Computed values

1T-Li2MnO2, +1% uniaxial strain along [0001] | rigid-ion Morse (force field) | atomic volume: 9.4 A^3/atom; vs expt.: unstrained Li2MnO2 (P-3m1): volume 9.38 Å³/atom (diffraction)
ZrSiC2 in R3m, -0.8% uniaxial strain along [0001] | rSCAN | hole conductivity effective mass (directional harmonic mean): 0.783 m_e
NbP in Fm-3m | PBE | atomic volume: 16.3 A^3/atom
SnHf3Se8 in P-4 | HSE06@PBE | calculated energy band gap: 2.14 eV
CaSc2NbO6 in R32 | vdW-DF-cx (remark: doubtful: it includes the strain energy of another functional's geometry) | heat of formation: -3.26 eV atom⁻¹
Sr2Mn3O5 in C2/m | PBE+U | lattice parameter a: 5.491 Å | cell parameter along the b axis: 19.20 Å | c-axis length: 3.398 Å | angle β between the conventional lattice vectors a and c: 127.6 deg
ZnGeO2 in C2/m, at 4.5 GPa | rev-vdW-DF2 | lattice parameter a: 4.368 Å | cell parameter along the b axis: 4.236 Å | c-axis length: 9.871 Å | mass density: 6.188 g/cm3 | mean nearest-neighbour distance: 2.035 Å | minimum distance from Zn to its nearest neighbors: 2.096 Å
ordered Ta0.5Nb0.5C in P4/mmm | PBEsol | atomic volume: 11.0 A^3/atom
PdNi5Al6 in C2/m, +1.5% biaxial strain in the (010) plane | PBEsol | atomic volume: 12.3 A^3/atom
NiAgCu in P3m1 | PBEsol (remark: doubtful) | average Fermi velocity: 4.670 10⁵ m/s
Ge3N4 in P31c | PBE0 | calculated energy band gap: 4.66 eV
K4HBr3 in P4/mmm | PBEsol | lattice parameter a: 4.562 Å | c-axis length: 12.74 Å | mass density: 2.488 g/cm3 | mean nearest-neighbour distance: 3.099 Å
RhIrO4 in Cmmm, +2% biaxial strain in the (100) plane, other dimensions held | PET-MAD-S 1.6 (machine-learned potential) | E_strain: 16.01 meV per atom | average in-plane stress (σxx + σyy)/2 (tensile > 0): 11.56 GPa
KScO2 in R-3m, -0.8% biaxial strain in the (0001) plane | MACE-MPA-0 (machine-learned potential) | atomic volume: 14.0 A^3/atom
In4As3Sb in Cm, +0.8% uniaxial strain along [100] | PET-OMAD-S+D3(BJ) (machine-learned potential) | atomic volume: 28.9 A^3/atom
Nb3Ir in Pm-3n | PBE | electronic density of states near the Fermi level (within about 0.2 eV): 0.663 states/eV per atom